When Pd₃GdAs₂ (C2/m) is calculated with r2SCAN, the elastic tensor component C11 is 200 GPa, the elastic tensor component C12 is 99.5 GPa, the elastic tensor component C13 is 108 GPa, the elastic tensor component C22 is 177 GPa, the elastic tensor component C23 is 114 GPa and the elastic tensor component C33 is 158 GPa.

We ran r2SCAN on RhCaSiN (P4/nmm) and found that its elastic tensor component C11 is 169 GPa, its elastic tensor component C12 is 98.5 GPa, its elastic tensor component C13 is 96.4 GPa, its elastic tensor component C33 is 253 GPa, its elastic tensor component C44 is 70.3 GPa and its elastic tensor component C66 is 86.9 GPa.

When C₁₀H₆N₂O₄ (P1̄) is calculated with r2SCAN+rVV10, the elastic tensor component C44 is 7.6 GPa, the elastic tensor component C55 is 6.1 GPa, the elastic tensor component C66 is 10.4 GPa, the elastic tensor component C14 is 2.5 GPa, the elastic tensor component C15 is -0.5 GPa and the elastic tensor component C16 is 0.3 GPa.

We ran r2SCAN on Sn₆Mn₄La (I4̄2m) and found that its elastic tensor component C11 is 91.3 GPa, its elastic tensor component C12 is 12.5 GPa, its elastic tensor component C13 is 26.6 GPa, its elastic tensor component C33 is 99.1 GPa, its elastic tensor component C44 is 35.1 GPa and its elastic tensor component C66 is 21.4 GPa.

We ran r2SCAN on Sr2PdO4 (Pbam) and found that its elastic tensor component C11 is 157 GPa, its elastic tensor component C12 is 92.6 GPa, its elastic tensor component C13 is 44.6 GPa, its elastic tensor component C22 is 159 GPa, its elastic tensor component C23 is 68.3 GPa and its elastic tensor component C33 is 222 GPa.

When In₄Sc₅La (P4/mmm) is calculated with r2SCAN, the elastic tensor component C11 is 83.7 GPa, the elastic tensor component C12 is 37.4 GPa, the elastic tensor component C13 is 54.9 GPa, the elastic tensor component C33 is 68.4 GPa, the elastic tensor component C44 is 55.3 GPa and the elastic tensor component C66 is 46.9 GPa.

When InRu₂Y₂ (Immm) is calculated with r2SCAN, the elastic tensor component C11 is 171 GPa, the elastic tensor component C12 is 98.0 GPa, the elastic tensor component C13 is 79.5 GPa, the elastic tensor component C22 is 191 GPa, the elastic tensor component C23 is 58.0 GPa and the elastic tensor component C33 is 147 GPa.

When In₉ScY₂ (P4/mmm) is calculated with r2SCAN, the elastic tensor component C11 is 99.3 GPa, the elastic tensor component C12 is 43.0 GPa, the elastic tensor component C13 is 42.3 GPa, the elastic tensor component C33 is 99.9 GPa, the elastic tensor component C44 is 26.3 GPa and the elastic tensor component C66 is 26.0 GPa.

When Hf2Ni12Si7 (P-3) is calculated with r2SCAN, the elastic tensor component C15 is -0.7 GPa.

We ran r2SCAN+rVV10 on USr₂Tl₃S₆ (C2/m) and found that its elastic tensor component C46 is 9.5 GPa.

We ran r2SCAN on AuCa₃ (Cmcm) and found that its elastic tensor component C44 is 7.0 GPa, its elastic tensor component C55 is 16.8 GPa and its elastic tensor component C66 is 15.8 GPa.

In experiments on KZnF3 (Pm-3m), the C11 is 134.5 GPa, the C12 is 52.7 GPa and the C44 is 38.1 GPa. We ran r2SCAN on perovskite KZnF3 (Pm-3m) and found that its elastic tensor component C11 is 145 GPa, its elastic tensor component C12 is 54.7 GPa and its elastic tensor component C44 is 36.9 GPa.

When C16H14N2O4 (P-1) is calculated with r2SCAN+rVV10, the elastic tensor component C11 is 30.7 GPa, the elastic tensor component C12 is 31.1 GPa, the elastic tensor component C13 is 17.9 GPa, the elastic tensor component C22 is 51.4 GPa, the elastic tensor component C23 is 18.8 GPa and the elastic tensor component C33 is 17.4 GPa.

When MoN₂F₄ (P1̄) is calculated with r2SCAN+U+rVV10, the elastic tensor component C11 is 136 GPa, the elastic tensor component C12 is 16.2 GPa, the elastic tensor component C13 is 4.1 GPa, the elastic tensor component C22 is 24.4 GPa, the elastic tensor component C23 is 4.1 GPa and the elastic tensor component C33 is 16.1 GPa.

We ran r2SCAN+rVV10 on C₁₀H₁₈BrNO₄S (P2₁) and found that its elastic tensor component C11 is 39.0 GPa, its elastic tensor component C12 is 12.8 GPa, its elastic tensor component C13 is 11.3 GPa, its elastic tensor component C22 is 34.0 GPa, its elastic tensor component C23 is 13.6 GPa and its elastic tensor component C33 is 20.6 GPa.

When Ti₃Te₅ (P1̄) is calculated with r2SCAN+rVV10, the elastic tensor component C45 is -1.1 GPa, the elastic tensor component C46 is -3.7 GPa and the elastic tensor component C56 is -1.0 GPa.

We ran r2SCAN on ordered Ba₁.₅Sr₃.₅Ga₂ (C2/m) and found that its elastic tensor component C46 is 0.5 GPa.

When Ga₅Ru₆V (Immm) is calculated with r2SCAN, the elastic tensor component C44 is 118 GPa, the elastic tensor component C55 is 91.0 GPa and the elastic tensor component C66 is 118 GPa.

We ran r2SCAN on Bi₂₅O₃₈ (P1) and found that its elastic tensor component C44 is 26.2 GPa, its elastic tensor component C55 is 35.2 GPa, its elastic tensor component C66 is 33.2 GPa, its elastic tensor component C14 is 1.5 GPa, its elastic tensor component C15 is 1.6 GPa and its elastic tensor component C16 is 1.2 GPa.

We ran r2SCAN+rVV10 on Rb3LaY2Te6 (C2/m) and found that its elastic tensor component C46 is 9.3 GPa.

When Sn₂AlSr₂ (Ibam) is calculated with r2SCAN, the elastic tensor component C11 is 58.8 GPa, the elastic tensor component C12 is 24.6 GPa, the elastic tensor component C13 is 22.2 GPa, the elastic tensor component C22 is 64.9 GPa, the elastic tensor component C23 is 17.0 GPa and the elastic tensor component C33 is 65.4 GPa.

We ran r2SCAN on TmNiGa4 (Cmcm) and found that its elastic tensor component C11 is 175 GPa, its elastic tensor component C12 is 51.5 GPa, its elastic tensor component C13 is 87.4 GPa, its elastic tensor component C22 is 198 GPa, its elastic tensor component C23 is 62.0 GPa and its elastic tensor component C33 is 148 GPa.

When VBiS₂ (P1̄) is calculated with r2SCAN, the elastic tensor component C44 is 8.0 GPa, the elastic tensor component C55 is 5.9 GPa, the elastic tensor component C66 is 27.8 GPa, the elastic tensor component C14 is -3.6 GPa, the elastic tensor component C15 is 4.1 GPa and the elastic tensor component C16 is 0.0 GPa.

When barium titanium selenide (BaTiSe₃) (C222₁) is calculated with r2SCAN+rVV10 (remark: elastically unstable), the elastic tensor component C44 is -2.1 GPa, the elastic tensor component C55 is 0.5 GPa and the elastic tensor component C66 is 25.6 GPa.